Computed values

[revPBE] AuPSSe (space group R3m), at 3 GPa: mean atomic volume = 21.8 Å³ per atom
[PBE+D3(BJ)] GaIn3Se4 (space group Cm, #8), +3.6% uniaxial strain along [010]: mean atomic volume = 28.5 Å³ per atom
[LAK] La2CH2 (space group I-4m2, #119), at 6 GPa: mean atomic volume = 22.9 Å³ per atom
[DFT (PBEsol)] MoTa (space group Cmmm, #65): incompressibility = 243 GPa
[DFT (PBEsol)] Si5GeN8 (space group Pm), -3% uniaxial strain along [100]: cell length a = 7.465 angstrom, cell length b = 2.960 angstrom, lattice constant c = 7.750 angstrom, theoretical density = 3.594 g cm⁻³, mean distance to the closest neighbouring atom = 1.740 angstrom, shortest center-to-vertex distance in the N coordination polyhedron = 1.722 angstrom
[DFT (PBEsol)] GeO8Si2W (space group Pmmm, #47): formation energy from the elements = -2.14 eV atom⁻¹
[DFT (PBEsol)] O8ScSi2Ta (space group I-4m2, #119): mean atomic volume = 10.4 Å³ per atom
[DFT (PBE)] MoRu11 (space group R32), -1% uniaxial strain along [1-100]: density of electronic states g(E) within roughly 0.4 eV on either side of the Fermi level = 0.899 states/eV per atom, energy difference ΔE with respect to the unstrained lattice = 2.088 meV/atom, σ_uniaxial (tensile > 0) = -4.870 GPa
[HSE06@PBE] GeO4Zr (space group I41/a, #88): calculated electronic band gap = 5.77 eV
[DFT (PBE)] CaLaO6Ti2 (space group Fm-3m, #225): lowest zone-center optical phonon frequency (negative if imaginary) = -186.8 cm-1
[DFT (PBE)] Ca3F8Pb (space group Cmmm, #65), -3% biaxial strain in the (001) plane: longest center-to-vertex distance in the Pb coordination polyhedron = 2.519 angstrom, out-of-plane strain normal to (001) = 3.159 %
[rev-vdW-DF2] TaNbW2 (space group F-43m): incompressibility = 248 GPa
[SevenNet-0 (machine-learned potential)] GeN8Si2Sn3 (space group Pm, #6), +0.8% biaxial strain in the (010) plane: mean atomic volume = 14.3 Å³ per atom
[AM05] Ag3In2Ni3 (space group Pm, #6) (remark: doubtful: it includes the strain energy of another functional's geometry): formation energy from the elements = 0.03 eV atom⁻¹
[DFT (PBE)] N4Ti7Zr (space group Amm2, #38), -3% uniaxial strain along [001], other dimensions held (remark: without LO-TO splitting): highest-frequency Γ mode without LO–TO splitting = 685 cm-1
[GW (G0W0@PBE)] Pb2SSe (space group R-3m, #166): calculated electronic band gap = 0.82 eV [experiment: PbS0.5Se0.5 (alloy, Fm-3m): band gap = 0.33 eV (300 K)]
[PET-OMAD-S (machine-learned potential)] Pd3P (space group Pnma), -1.6% uniaxial strain along [010]: energy difference ΔE with respect to the unstrained lattice = 1.810 meV/atom, σ_uniaxial (tensile > 0) = -2.589 GPa
[PET-MAD-S 1.6 (machine-learned potential)] CN3Nb2V2 (space group Imm2, #44), +1.5% uniaxial strain along [001]: energy difference ΔE with respect to the unstrained lattice = 3.401 meV/atom, σ_uniaxial (tensile > 0) = 7.439 GPa
[DFT (PBE)] LaO6Pb2Ta (space group C2/m, #12), +1.5% biaxial strain in the (001) plane: hole eff. mass (directional harmonic avg.) = 0.805 m_e
[DFT (PBE)] AgNiSn2 (space group P-3m1, #164): mean atomic volume = 20.3 Å³ per atom
[HSE06@PBE] Al5BN5P (space group P3m1, #156), +1.6% uniaxial strain along [0001]: calculated Eg^dir = 2.249 eV
[PBE+D3(BJ)] Ga3InSe3Te (space group P3m1, #156), at 3 GPa: dilatation ΔV/V = -8.085 %
[DFT (PBEsol)] PtSe2, two-dimensional structure, +1% uniaxial strain in its plane, at right angles to a shortest lattice vector: conduction band minimum below the vacuum level = 4.39 eV
[PET-OMat-S (machine-learned potential)] Cu2O2Pb (space group C2/c, #15), -2.25% biaxial strain in the (001) plane, other dimensions held: energy difference ΔE with respect to the unstrained lattice = 6.092 meV/atom, average of the two in-plane principal stresses (tension taken as positive) = -2.960 GPa
[EAM (force field)] Co2Fe6Ni3Pt (space group Pm, #6): incompressibility = 150 GPa
[PBE+D3(BJ)] BiLiOS (space group P4/nmm): theoretical density = 6.849 g cm⁻³, mean distance to the closest neighbouring atom = 2.359 angstrom, cell length a = 3.891 angstrom, lattice constant c = 8.454 angstrom, mean bond length between the Bi site and its 4 nearest neighbours = 2.325 angstrom
[MACE-MPA-0+D3(BJ) (machine-learned potential)] C5Si4Sn (space group R3m, #160), +3% biaxial strain in the (0001) plane: mean atomic volume = 12.0 Å³ per atom
[DFT (PBEsol)] V6PN2 (space group P-31m): calculated electronic band gap = 0.00 eV
[DFT-LDA] Co2GeMn (space group Fm-3m, #225): mean atomic volume = 11.0 Å³ per atom
[PET-OMAD-S (machine-learned potential)] GePdPtSi (space group Pm, #6): Hill-averaged shear modulus GH = 54.98 GPa, VRH Young's modulus = 147.9 GPa
[DFT-LDA] Ga3AlSb2As2 (space group Pmm2) (remark: doubtful: the gap is so narrow that the bands may be crossed or inverted): calculated electronic band gap = 0.04 eV
[RPBE] PtAg (space group Pm): formation energy from the elements = 0.01 eV atom⁻¹